Calculated properties

Q: What does LDA give for AuBiOSe [P4/nmm] (on the lattice of AgBiOSe)?
A: The density of states within about 0.2 eV of the Fermi level is 0.139 states/eV per atom.

Q: What does r2SCAN give for SnFe3 [Pm-3n, #223]?
A: The density of states within about 0.2 eV of the Fermi level is 0.365 states/eV per atom, the spin polarisation near the Fermi level is -38.61 % and the largest spin moment on one atom is 2.826 μB.
When SnFe3 (P63/mmc) is measured, the ordered moment is 2.27 μB (single crystal, for Fe, 2 K, SQUID saturation magnetisation per Fe).

Task: estimate the HSE06 result for Co5Mn4 [I4/mmm, #139].
Answer: density of states within about 0.2 eV of the Fermi level 0.211 states/eV per atom, spin polarisation near the Fermi level -9.18 % and largest spin moment on one atom 3.565 μB

Task: estimate the PBEsol result for Ti3Si [Fm-3m].
Answer: density of states within about 0.2 eV of the Fermi level 1.073 states/eV per atom, mean Fermi velocity 2.060 10⁵ m/s, spin polarisation near the Fermi level -29.91 % and largest spin moment on one atom 0.709 μB

Q: What does HSE06 give for Pt2AgCu3 [P4/mmm]?
A: The density of states within about 0.2 eV of the Fermi level is 0.275 states/eV per atom, the shear modulus (Hill average) is 51.63 GPa, the Young's modulus (Hill average) is 139.3 GPa, the elastic constant C11 is 244.9 GPa, the elastic constant C12 is 95.28 GPa and the elastic constant C13 is 142.1 GPa.

Task: estimate the r2SCAN result for Zn2AuCa2 [Immm, #71].
Answer: density of states within about 0.2 eV of the Fermi level 0.571 states/eV per atom

Task: estimate the LDA result for PtSnNbS6 [P3m1, #156] (P = 4 GPa).
Answer: density of states within about 0.2 eV of the Fermi level 0.279 states/eV per atom

Task: estimate the PBEsol result for Zn4Li5Ta [P4/mmm, #123] (remark: doubtful).
Answer: density of states within about 0.2 eV of the Fermi level 0.459 states/eV per atom

Task: estimate the rev-vdW-DF2 result for VHf2S4Te2 [Cm, #8].
Answer: density of states within about 0.2 eV of the Fermi level 0.456 states/eV per atom, spin polarisation near the Fermi level 75.25 % and largest spin moment on one atom 1.205 μB

Task: estimate the r2SCAN+D3(BJ) result for OsKOBr4 [C2/m, #12] (-2.4% [001] uniaxial strain).
Answer: density of states within about 0.2 eV of the Fermi level 0.858 states/eV per atom, energy relative to the unstrained cell 1.688 meV/atom and uniaxial stress, positive in tension -0.818 GPa

Q: What does HSE06 give for bcc Hf?
A: The density of states within about 0.2 eV of the Fermi level is 1.623 states/eV per atom and the mean Fermi velocity is 4.490 10⁵ m/s.

Q: What does PBEsol give for AgTiSi2 [P4/nmm, #129] (lattice parameters set to HfAgSi2 values)?
A: The density of states within about 0.2 eV of the Fermi level is 0.522 states/eV per atom.

Q: What does r2SCAN+rVV10 give for SbGaSeTe2 [R3m, #160] (P = 1 GPa)?
A: The density of states within about 0.2 eV of the Fermi level is 0.122 states/eV per atom.

Q: What does PBEsol give for CaCu5-type Ni5La (shear strain of +2.25% between the [0001] and [11-20] directions)?
A: The density of states within about 0.2 eV of the Fermi level is 1.063 states/eV per atom, the spin polarisation near the Fermi level is -21.36 %, the largest spin moment on one atom is 0.306 μB, the energy relative to the unstrained cell is 1.517 meV/atom and the shear stress is 1.587 GPa.

Q: What does SCAN+rVV10 give for Al2FeV3C2 [P3m1, #156]?
A: The density of states within about 0.2 eV of the Fermi level is 0.417 states/eV per atom, the spin polarisation near the Fermi level is -22.45 % and the largest spin moment on one atom is 1.750 μB.

Task: estimate the PBEsol result for Cu2Au3 [P-3m1, #164].
Answer: density of states within about 0.2 eV of the Fermi level 0.327 states/eV per atom

Q: What does PBEsol give for In2Ga6N [Fm-3m, #225] (remark: doubtful)?
A: The density of states within about 0.2 eV of the Fermi level is 0.361 states/eV per atom.

Task: estimate the HSE06 result for YPd5Te [P4/mmm].
Answer: density of states within about 0.2 eV of the Fermi level 0.236 states/eV per atom

Task: estimate the r2SCAN result for Co7Rh [Fm-3m, #225] (+1.5% biaxial strain parallel to (001)).
Answer: density of states within about 0.2 eV of the Fermi level 0.722 states/eV per atom, spin polarisation near the Fermi level -62.69 % and largest spin moment on one atom 2.000 μB

Q: What does PBEsol give for CaFeIrGe2 [I-4m2] (-0.75% biaxial strain in the (100) plane)?
A: The density of states within about 0.2 eV of the Fermi level is 0.693 states/eV per atom, the spin polarisation near the Fermi level is -51.28 %, the largest spin moment on one atom is 0.846 μB, the energy relative to the unstrained cell is 1.256 meV/atom and the mean in-plane stress, positive in tension is -1.627 GPa.

Q: What does SOGGA give for Sr4Mg5La [P4/mmm]?
A: The density of states within about 0.2 eV of the Fermi level is 0.888 states/eV per atom.

Q: What does LDA give for Zr3Mo5 [Im-3m]?
A: The density of states within about 0.2 eV of the Fermi level is 1.137 states/eV per atom.

Q: What does r2SCAN-L give for ZrAl3-type InPd3 [I4/mmm, #139] (+0.5% [001] uniaxial strain) (remark: doubtful: the average over energy may be far from the value at the Fermi level itself, and can even change the other way)?
A: The density of states within about 0.2 eV of the Fermi level is 0.357 states/eV per atom.

Q: What does r2SCAN+rVV10 give for PdTe6Br2 [P-1, #2]?
A: The density of states within about 0.2 eV of the Fermi level is 0.224 states/eV per atom.